Within r²SCAN+SOC, Zr2ZnAl3 in #166 is found to have a volume per atom of 17.3 A^3/atom.

In experiments on LiH (Fm-3m), the volume is 8.16 Å³/atom (diffraction). Within DFT-r2SCAN, LiH in #160 is found to have a volume per atom of 8.2 A^3/atom.

Within PET-OMat-S (machine-learned potential), Mg3Pd2CuGa3 in #189 is found to have a volume per atom of 16.4 A^3/atom.

Within DFT-PBEsol, Rb3ClIBr in Imm2 is found to have a volume per atom of 41.2 A^3/atom.

Within PBEsol+D3(BJ), SrS2 in #140 (pressurized to 3 GPa) is found to have a volume per atom of 21.4 A^3/atom.

Within PET-OMat-S (machine-learned potential), CoCu5 in #123 (+2.25% strain applied along the [001] axis) is found to have a volume per atom of 11.7 A^3/atom.

Within DFT-r2SCAN, Ir2Cu2Pd in #166 is found to have a volume per atom of 13.4 A^3/atom.

HfPbS3Te in #156 was studied in r²SCAN+rVV10, where its volume per atom equals 26.0 A^3/atom.

TiNb3Co4Ni2Al2 in #8 was studied in SevenNet-l3i5 (machine-learned potential), where its volume per atom equals 13.3 A^3/atom.

Y2Se3 in #11 was studied in DFT-PBEsol, where its volume per atom equals 28.3 A^3/atom.

MgNbOsGa in #216 was studied in DFT-r2SCAN, where its volume per atom equals 15.4 A^3/atom.

Ga3PAs2 in #156 was studied in DFT-r2SCAN, where its volume per atom equals 21.9 A^3/atom.

PtCu3 in C2/m was studied in MACE-MPA-0 (machine-learned potential), where its volume per atom equals 13.1 A^3/atom.

Within DFT-r2SCAN, Ti3Cu2 in #139 is found to have a volume per atom of 14.7 A^3/atom.

Sn2GeSSe5 in #156 was studied in rVV10, where its volume per atom equals 25.2 A^3/atom.

Experimentally, Ba2SnO4 (I4/mmm) has a volume of 16.17 Å³/atom (diffraction). Within PET-MAD-S 1.6 (machine-learned potential), K2NiF4-type Ba2SnO4 is found to have a volume per atom of 16.4 A^3/atom.